{"compound": "YLa", "space_group": "P4/nmm, #129", "system": "(101) facet", "method": "PBE", "E_surf [J/m²]": 0.8}
{"compound": "Ni2Ho2La", "space_group": "C2/m, #12", "method": "r2SCAN", "mass density [g/cm3]": 8.45, "DOS at the Fermi level [per eV per atom]": 0.911}
{"compound": "Sn2Tl2TeS2", "space_group": "R-3m, #166", "method": "HSE06+D3", "volume [Å3/atom]": 28}
{"compound": "Pt6Li2Cs", "space_group": "P-62m, #189", "system": "(0001) facet", "method": "PBE", "E_surf [J/m²]": 0.3}
{"compound": "R-niobium pentoxide", "space_group": "C2/m, #12", "expt.": "Nb2O5 (orthorhombic, Pbam): band gap 3.5 eV", "method": "r2SCAN", "calculated energy band gap [eV]": 2.7}
{"compound": "ZrCeSb", "space_group": "P4/nmm, #129", "method": "r2SCAN+rVV10", "largest local moment [Bohr magnetons]": 1.24, "absolute DOS spin polarization at E_F [%]": 0.0}
{"compound": "InLuF6", "space_group": "R-3, #148", "method": "r2SCAN+rVV10", "magnetic moment [μB per atom]": 0.0}
{"compound": "junction in Si obtained by diffusing P for 0.0031 s at 1250 °C from a 20 nm surface layer at 1×10²¹ cm⁻³ into a substrate with 1×10¹⁸ cm⁻³ B", "method": "r2SCAN solubility by mass action in a pair-diffusion simulation", "surface active concentration C_act [10¹⁹ cm⁻³]": 33.8}
{"compound": "Hf8N9", "space_group": "R-3m", "method": "r2SCAN", "magnetic moment [μB per atom]": 0.0}
{"compound": "YCuOSe", "space_group": "P4/nmm", "method": "r2SCAN+rVV10", "mass density [g/cm3]": 6.36, "E_compound − E_competing phases [meV/atom]": 10, "E_coh per atom [eV/atom]": 5.71}
{"compound": "chalcopyrite copper aluminum disulfide", "method": "r2SCAN+rVV10", "formation enthalpy [eV/atom]": -1.0}
{"compound": "AlSBr", "space_group": "I212121, #24", "method": "r2SCAN+rVV10", "formation enthalpy [eV/atom]": -1.1}
{"compound": "Ru2ThSi2", "space_group": "I4/mmm, #139", "system": "(001) facet", "method": "RPBE", "dissociative adsorption barrier of gas-phase N2 (RPBE) [eV]": 1.47, "DFT-RPBE N2 dissociation barrier relative to the adsorbed molecule [eV]": 1.62, "RPBE energy of the N2 dissociation transition state relative to the gas-phase molecule and clean surface [eV]": 1.47, "RPBE E_ads(N2, molecular) [eV]": -0.15, "E_ads(dissociated N2, adjacent fragments, RPBE) [eV]": 0.02}
{"compound": "rhodium monoboride", "space_group": "P-6m2, #187", "method": "r2SCAN", "magnetic moment [μB per atom]": 0.0}
{"compound": "HgMgNa4F8", "space_group": "Immm, #71", "method": "HSE06", "calculated E_g^dir [eV]": 5.07}
{"compound": "calcium nickel nitride", "space_group": "P42/mmc, #131", "method": "r2SCAN+rVV10", "formation enthalpy [eV/atom]": -0.8}
{"compound": "Si: silicon with 3 Au added and 1 Si removed, in charge state −1, structure e5d485", "method": "Our DFT code (PBEsol)", "energy relative to the starting structure [eV]": -0.17}
{"compound": "Al2PtLi", "space_group": "Fm-3m, #225", "system": "(331) facet", "method": "r2SCAN", "E_surf [J/m²]": 1.3}
{"compound": "BeBaSiO4", "space_group": "P63, #173", "method": "r2SCAN", "formation enthalpy [eV/atom]": -3.2}
{"compound": "magnesium sulfate", "space_group": "Pnma, #62", "system": "(111) facet", "method": "r2SCAN", "E_surf [J/m²]": 0.7}
{"compound": "BiZnBaSb", "space_group": "I4/mmm, #139", "method": "r2SCAN+rVV10", "volume [Å3/atom]": 31}
{"compound": "VZrGe", "space_group": "I4/mmm, #139", "method": "r2SCAN+rVV10", "mass density [g/cm3]": 7.10, "DOS at the Fermi level [per eV per atom]": 0.48}
{"compound": "CsSn2O2F5", "space_group": "Cmmm", "method": "r2SCAN+rVV10", "electron DOS mass [m_e]": 0.56, "minimum directional electron effective mass [m_e]": 0.43, "effective electron mass m_n* in the direction of largest mass [m_e]": 0.92, "energy of the next band above the CBM at the same k-point, relative to the CBM [eV]": 2.94, "DOS effective mass m_d* for holes [m_e]": 18.99, "m_h* along the lightest direction [m_e]": 3.45}
{"compound": "Co2LaGe2", "space_group": "I4/mmm, #139", "method": "PBE", "calculated energy band gap [eV]": 0.0}
{"compound": "BP, doped with 10^18.95 cm⁻³ Be, grown at 1100 °C with anion share 1", "method": "VASP (PBEsol with hybrid band edges)", "log₁₀ of the free-hole density n_h in cm⁻³": 18.69, "log10 of the compensating charge density in cm⁻³": 16.88, "μ − μ_sat [eV]": 0.348}
{"compound": "thortveitite-type zinc pyrophosphate", "method": "r2SCAN", "magnetic moment [μB per atom]": 0.0}
{"compound": "sodium cerate", "space_group": "C2/m, #12", "method": "r2SCAN+rVV10", "volume [Å3/atom]": 14}
{"compound": "wurtzite aluminum antimonide", "space_group": "P63mc, #186", "expt.": "AlSb (F-43m): smallest direct gap 2.3 eV", "method": "HSE06", "calculated E_g^dir [eV]": 1.62}
{"compound": "Rh/Ru/Ir(111) at +2% strain, 50 °C", "method": "VASP (RPBE)", "d-band center relative to the Fermi level [eV]": -1.77, "energy change of the most favourable swap with the second atomic layer [eV]": 0.43, "E_ads(CO) [eV]": -1.43, "frequency of the M–CO stretching mode for atop-bound CO [cm^-1]": 464}
{"compound": "Li3AlSe3", "space_group": "P1", "method": "r2SCAN+rVV10", "volume [Å3/atom]": 21}
{"compound": "Cr2BiLiO8", "space_group": "I-4, #82", "method": "r2SCAN+rVV10", "magnetic moment [μB per atom]": 0.0}
{"compound": "LiGaSi2N4", "space_group": "I-42m", "method": "r2SCAN", "volume [Å3/atom]": 10}